DFT results

Q: What does r²SCAN give for rhombohedral LaYAlGaO$_{6}$ (#146)?
A: The electron effective mass is 0.64 mₑ.

Task: estimate the GGA-PBEsol result for FeB2 (Pnma) (+1% biaxial strain in the (010) plane) (remark: without LO-TO splitting).
Answer: maximum zone-center phonon frequency (no LO-TO splitting) 945 cm-1

Q: What does GGA-PBE give for Ge3SSeTe (Cm) (remark: doubtful)?
A: The m$_{h}$* (harmonic average over directions) is 0.270 mₑ.

Q: What does MACE-MPA-0 (machine-learned potential) give for tetragonal SrGdCuO$_{4}$ (#107)?
A: The shear modulus (VRH average) is 61.52 GPa, the Hill-averaged Young's modulus is 160.0 GPa, the elastic tensor component C$_{11}$ is 216.8 GPa, the elastic tensor component C$_{12}$ is 56.63 GPa, the elastic tensor component C$_{13}$ is 112.5 GPa and the elastic tensor component C$_{33}$ is 219.1 GPa.

Q: What does GGA-PBE give for cubic Cr$_{4}$Al$_{13}$As$_{4}$ (#216)?
A: The highest spin moment of any atom is 0.000 μ_B.

Task: estimate the GFN1-xTB (tight binding) result for In2GaAlN4 (P3m1) (P3m1 order with 40% unlike pairs).
Answer: cell volume per atom 15 Å³/atom

Q: What does GGA-PBEsol give for rhombohedral ordered In$_{1.5}$Ga$_{0.5}$S$_{3}$ (#146)?
A: The m$_{h}$* (harmonic average over directions) is 0.641 mₑ.

Q: What does LDA give for tetragonal CdSnS$_{2}$ (#99) (remark: doubtful)?
A: The DOS within ~0.2 eV of E$_{F}$ is 0.155 states/eV per atom.

Q: What does GGA-PBE give for SrPt2As2 (P4/nmm) (+1.5% uniaxial strain along [100])?
A: The c lattice constant is 9.892 Å, the volumetric mass density is 10.11 g/cm^3, the ⟨d$_{NN}$⟩ is 2.702 Å, the shortest As–X distance (X in the first shell) is 2.523 Å, the maximum distance from As to its first-shell neighbors is 2.629 Å and the average lateral strain is -0.540 %.

Task: estimate the GGA-PBE result for tetragonal NbP (#109) (-2.4% biaxial strain in the (100) plane).
Answer: energy difference ΔE with respect to the unstrained lattice 17.56 meV atom⁻¹ and average in-plane stress (tensile positive) -7.525 GPa

Task: estimate the GGA-PBEsol result for trigonal Au$_{4}$Ag$_{5}$Sn$_{3}$ (#156) (on the lattice of Ni4Ag5Sn3).
Answer: DOS within ~0.4 eV of E$_{F}$ 0.222 states/eV per atom

Task: estimate the GGA-PBEsol result for rock-salt LaP (Fm-3m).
Answer: cell volume per atom 27 Å³/atom
Measurements on LaP (Fm-3m) find a volume of 27.34 Å³/atom (diffraction).

Q: What does GGA-PBE give for hexagonal BaAlGe (#187) (+2.25% biaxial strain in the (0001) plane)?
A: The calculated VBM–CBM gap is 0.0 eV.
In the lab, unstrained BaAlGe (P-6m2) shows a band gap of 0 eV (a metal, no gap).

Q: What does revPBE give for a nanosheet of HfSTe (remark: doubtful: it includes the strain energy of another functional's geometry)?
A: The E$_{f}$ is -1.0 eV per atom.

Q: What does PW91 give for trigonal CdZnSSe (#156) (+3% biaxial strain in the (11-20) plane)?
A: The calculated VBM–CBM gap is 0.4 eV.
In the lab, Cd0.5Zn0.5S0.5Se0.5 (wurtzite, P63mc) shows a band gap of 2.45 eV (film, 300 K, optical transmission).

Q: What does GGA-PBE give for ScTi3C4 (Cmmm) (on the lattice of ScTi3N4)?
A: The DOS within ~0.2 eV of E$_{F}$ is 0.247 states/eV per atom.

Task: estimate the GGA-PBE result for hexagonal close-packed Al.
Answer: bulk elastic modulus 76 GPa
Experiment gives Al (Fm-3m) a bulk modulus of 70 GPa (approximate).

Q: What does LDA give for PtNi3GeSi3 (Pm) (+3% shear strain between [010] and [100])?
A: The DOS within ~0.2 eV of E$_{F}$ is 0.297 states/eV per atom, the energy difference ΔE with respect to the unstrained lattice is 4.153 meV atom⁻¹ and the shear stress is 3.485 GPa.

Q: What does GGA-PBEsol give for L12 Ni$_{3}$Fe (+2.4% biaxial strain in the (110) plane, other dimensions held) (remark: doubtful)?
A: The ⟨v$_{F}$⟩ is 3.114 10⁵ m/s.

Task: estimate the PET-OMAD-S (machine-learned potential) result for rhombohedral AsSb (#160).
Answer: cell volume per atom 25 Å³/atom
In experiments on AsSb (R-3m), the volume is 25.35 Å³/atom (diffraction).

Q: What does GW (G0W0@PBE) give for alpha-CsPbI$_{3}$?
A: The calculated VBM–CBM gap is 2.1 eV.

Q: What does GGA-PBEsol give for monoclinic CSnO$_{4}$ (#5)?
A: The E$_{f}$ is -1.1 eV per atom.

Q: What does GGA-PBE give for trigonal InSc$_{2}$AlN$_{4}$ (#156) (remark: without LO-TO splitting)?
A: The maximum zone-center phonon frequency (no LO-TO splitting) is 711 cm-1.

Task: estimate the GGA-PBEsol result for trigonal Ag$_{2}$AuSn (#156) (+1% biaxial strain in the (0001) plane).
Answer: ⟨v$_{F}$⟩ 10.54 10⁵ m/s, energy difference ΔE with respect to the unstrained lattice 0.900 meV atom⁻¹ and average in-plane stress (tensile positive) 0.839 GPa

Q: What does GGA-PBEsol give for BaPI (Cc)?
A: The length of lattice vector a is 9.984 Å, the b-axis length is 4.933 Å, the c lattice constant is 9.412 Å, the volumetric mass density is 4.689 g/cm^3, the ⟨d$_{NN}$⟩ is 2.851 Å and the ∠(a, c) of the conventional cell is 115.6 deg.

Task: estimate the GGA-PBEsol result for Laves phase KBi$_{2}$.
Answer: length of lattice vector a 9.451 Å, volumetric mass density 7.193 g/cm^3 and ⟨d$_{NN}$⟩ 3.534 Å
When it is measured, a = 9.5 Å (C15 (Cu2Mg type)).

Q: What does GGA-PBEsol give for monoclinic Na$_{4}$FeO$_{3}$ (#9) (+1% uniaxial strain along [001]) (remark: doubtful)?
A: The m$_{h}$* (harmonic average over directions) is 2.255 mₑ.

Q: What does rev-vdW-DF2 give for monoclinic SnGeSeTe (#6)?
A: The cell volume per atom is 28 Å³/atom.

Task: estimate the PET-OMat-S (machine-learned potential) result for tetragonal TaAs (#109).
Answer: bulk elastic modulus 175 GPa

Task: estimate the PBE+D3(BJ) result for orthorhombic Ga (#69).
Answer: volumetric mass density 6.228 g/cm^3, ⟨d$_{NN}$⟩ 2.679 Å, length of lattice vector a 3.871 Å, b-axis length 3.906 Å, c lattice constant 9.837 Å and Ga-site bond length averaged over the 3 nearest neighbours 2.726 Å
In the lab, Ga (alpha (A11), Cmce) shows a density of 5.91 g/cm³.

Q: What does PBE+U give for tetragonal Cs$_{3}$MnF$_{5}$ (#127)?
A: The length of lattice vector a is 7.967 Å and the c lattice constant is 6.998 Å.

Q: What does LDA give for InAlN2 (P3m1) (+3% uniaxial strain along [0001])?
A: The m$_{h}$* (harmonic average over directions) is 0.331 mₑ.